trigonal O6 Pt1 Sr1 Te1 [P312, #149]
functional: N12
average volume per atom: 14.1 Å^3/atom

orthorhombic ordered GaP0.2As0.8 [Imm2, #44], -1.5% biaxial strain in the (001) plane
functional: DFT-LDA
average volume per atom: 21.5 Å^3/atom

trigonal Ga1 H1 Si1 Sr1 [P3m1, #156], -1.2% biaxial strain in the (10-10) plane
functional: PET-MAD-S 1.6+D3(BJ) (machine-learned potential)
average volume per atom: 18.0 Å^3/atom
lab value: unstrained Ga1 H1 Si1 Sr1 (P3m1): volume = 19.00 Å³/atom (diffraction)

Hf5PbSe8 [C2/m], -2% biaxial strain in the (100) plane
functional: r²SCAN+rVV10
average volume per atom: 22.5 Å^3/atom

trigonal Se3 Sn5 Te3 Zn1 [P3m1, #156]
functional: PET-MAD-S 1.6 (machine-learned potential)
average volume per atom: 35.8 Å^3/atom

monoclinic C24H16S2 [P21/c, #14], at 0.5 GPa
functional: HSE06+D3
average volume per atom: 9.5 Å^3/atom
lab value: C24H16S2 (P21/c) at ambient pressure: volume = 10.14 Å³/atom (293 K, diffraction)

SrC2-II [C2/c, #15]
functional: PET-OMat-S (machine-learned potential)
average volume per atom: 19.5 Å^3/atom
lab value: volume = 19.25 Å³/atom (diffraction)

CdHfPd2 [Fm-3m]
functional: DFT-LDA
average volume per atom: 16.4 Å^3/atom

CoPtIr2Si4 [Pm]
functional: DFT (PBEsol)
average volume per atom: 13.7 Å^3/atom

orthorhombic lithium tantalum bismuth oxide Li6TaBiO8 [Fmm2, #42]
functional: DFT (PBEsol)
average volume per atom: 9.8 Å^3/atom

orthorhombic intermetallic Ni5In3 [Cmmm, #65], +0.8% biaxial strain in the (010) plane
functional: HSE06 hybrid DFT
average volume per atom: 14.0 Å^3/atom

tetragonal Al2 Ge1 S1 [I-42d, #122]
functional: optB88-vdW
average volume per atom: 22.5 Å^3/atom

Ti2WSn [Cmcm]
functional: r2SCAN meta-GGA
average volume per atom: 17.2 Å^3/atom

trigonal Hf1 S2 Se4 Sn2 [P3m1, #156]
functional: rev-vdW-DF2
average volume per atom: 24.9 Å^3/atom

triclinic Br4 C4 S3 [P-1, #2]
functional: r²SCAN+D3(BJ)
average volume per atom: 22.9 Å^3/atom

CaAl2As2 [R-3m]
functional: HSE06 hybrid DFT
average volume per atom: 23.3 Å^3/atom